Calculated properties

rhombohedral NaBiS2 (space group R-3m), under biaxial strain of +1.5% in the (0001) plane / DFT (PBEsol) / strain normal to the (0001) plane: -1.319 %
orthorhombic KTlTe (space group Pnma) / PET-MAD-S 1.6 (machine-learned potential) / shear modulus (Hill average): 4.42 GPa / Young's modulus (Hill average): 11.39 GPa / Poisson's ratio (Hill average): 0.290 / longitudinal speed of sound in a polycrystal: 1.660 km/s / transverse speed of sound in a polycrystal: 0.903 km/s / elastic Debye temperature: 89.26 K
tetragonal CaMgNCl (space group I-4m2) / WC / mean electron mass: 0.23 m_e
CsCl-type AlRh / DFT (PBE) / volume: 14 Å³/atom
tetragonal AgO4I (space group I-42m), +2% equibiaxial strain in (001), other strain components zero / PBE+D3(BJ) (remark: doubtful: the gap is so narrow that the bands may be inverted) / hole mass (harmonic mean over directions): 1.972 m_e
trigonal GaAlAsSb (space group P3m1), 1 GPa / DFT (PBEsol) / calculated band gap: 0.0 eV
monoclinic Ta2Nb2Si3Ge (space group Pm), under biaxial strain of -1.5% in the (001) plane / TPSS / density of states within about 0.2 eV of the Fermi level: 0.355 states/eV per atom
tetragonal InYAl2N4 (space group P-42m), +1.5% equibiaxial strain in (110), other strain components zero / HSE06@PBE / calculated band gap: 2.2 eV
TiVGe4 (space group F222), +1.6% uniaxial strain along [100], other dimensions held / PET-MAD-S 1.6 (machine-learned potential) / energy relative to the unstrained cell: 2.202 meV/atom / uniaxial stress, positive in tension: 2.850 GPa
tetragonal LiAlO2 (space group I4_1/amd) / optB88-vdW / calculated smallest direct gap: 6.179 eV
cubic NaO3I (space group P2_13) / SevenNet-l3i5 (machine-learned potential) / volume: 16 Å³/atom; vs experiment: NaO3I (Pna21): volume = 14.94 Å³/atom (diffraction)
monoclinic MgSbF5 (space group P2_1/c) / DFT (PBE) (remark: doubtful) / hole mass (harmonic mean over directions): 3.158 m_e
trigonal Al4TeSe2S (space group P3m1), +1.6% strain applied along the [1-100] axis / r2SCAN+D3(BJ) / hole mass (harmonic mean over directions): 0.319 m_e
RuCoNiSi6 (space group P3m1), +3% biaxial strain in the (0001) plane, other dimensions held / DFT (PBEsol) / density of states within about 0.2 eV of the Fermi level: 0.390 states/eV per atom / mean in-plane stress, positive in tension: 9.716 GPa
tetragonal TaNb2Co3 (space group P4/mmm), alternating spin-up and spin-down (100) planes / DFT (PBEsol) / net moment: 0.0 μB/atom
rhombohedral ScSbSe2Te (space group R3m) / SevenNet-l3i5+D3(BJ) (machine-learned potential) / energy of formation: -0.8 eV/atom
trigonal NbW2MoS8 (space group P3m1), under biaxial strain of -3% in the (0001) plane / DFT-LDA / density of states within about 0.4 eV of the Fermi level: 0.198 states/eV per atom
trigonal YSc2N3 (space group P-3m1), 3 GPa / DFT (PBE) / lattice constant a: 3.269 Å / lattice constant c: 16.01 Å / density: 4.949 g/cm³ / mean distance to the nearest neighbour: 2.296 Å / shortest distance from Y to its first shell of neighbours: 2.376 Å / longest distance from Y to its first shell of neighbours: 2.377 Å
rhombohedral ordered Sc0.6Al0.4N (space group R-3m), +1.5% strain applied along the [11-20] axis / DFT (PBE) / mean transverse strain: -0.308 %
hexagonal FeCoSn2 (space group P6/mmm), under biaxial strain of +3.6% in the (0001) plane / DFT (PBE) / strain normal to the (0001) plane: -1.669 %
CoNi3Si4 (space group Pm), +3% uniaxial strain along [010], other dimensions held / DFT (PBEsol) / density of states within about 0.2 eV of the Fermi level: 0.293 states/eV per atom
trigonal ordered MoS0.75Se1.25 (space group P3m1), P3m1 chemical order, 10% hetero-pairs / HSE06@PBE / calculated band gap: 1.1 eV
monoclinic ordered Mg0.375Zn0.625O (space group Cm), -0.5% strain applied along the [100] axis / DFT (PBEsol) / volume: 12 Å³/atom
ZnO, under biaxial strain of -3% in the (0001) plane / PET-MAD-S 1.6 (machine-learned potential) (remark: without LO-TO splitting) / top optical phonon: 573 cm-1; vs experiment: unstrained ZnO (P63mc): highest zone-centre phonon = 551.7 cm⁻¹ (single crystal, 10 K, inelastic neutron scattering)